Calculated properties

1. L21 TiRu2Al: r2SCAN meta-GGA room-temperature resistivity 23.8 micro-ohm cm
2. hexagonal sodium phosphide (P6_3/mmc): DFT (PBEsol) calculated energy band gap 0.45 eV
3. ZnSe (zinc selenide): HSE06@PBE calculated energy band gap 2.39 eV; vs measured: band gap 2.7 eV (zincblende, 298 K)
4. zirconium titanium nitride ZrTi3N4 (Pm-3m): DFT (PBE) E_form -1.90 eV per atom
5. antifluorite sodium selenide (Fm-3m): DFT (PBEsol) (remark: without LO-TO splitting) maximum zone-center phonon frequency (no LO-TO splitting) 175 cm⁻¹
6. LiBaF3 (lithium barium fluoride) (Pm-3m), at 2 GPa: GW (G₀W₀@PBE) calculated energy band gap 9.94 eV; vs measured: LiBaF3 (Pm-3m) at ambient pressure: optical gap 10.08 eV (single crystal, VUV absorption edge)
7. Hf2CO (P-3m1): r2SCAN meta-GGA calculated energy band gap 0.00 eV
8. titanium tungsten ruthenium carbide TiWRuC (P6_3mc): DFT (PBEsol) lowest ω_opt(Γ) (< 0 if imaginary) 41.51 cm⁻¹, phonon-limited in-plane resistivity ρab at 300 K 31.91 micro-ohm cm, 300 K lattice-scattering resistivity along c 53.19 micro-ohm cm, electron-phonon coupling constant λ 0.687, electron mean free path at 300 K 2.807 nm
9. T2-MgAl2C2, biaxially strained by +1.6% in the (11-20) plane, cell otherwise fixed: SCAN (remark: doubtful) hole effective mass (harmonic mean over directions) 0.609 m_e
10. InGaAsSb (P4mm): DFT (PBEsol) cell volume per atom 25.2 A^3/atom
11. Ag2InGa (P4/mmm): DFT-LDA (remark: doubtful) mean carrier speed at the Fermi energy 11.45 10⁵ m/s
12. Ta3Mo intermetallic (Fm-3m): PET-OMAD-S (machine-learned potential) transverse wave speed cT in a polycrystalline solid 1.488 km s⁻¹, elastic-constant Debye temperature TD 195.6 K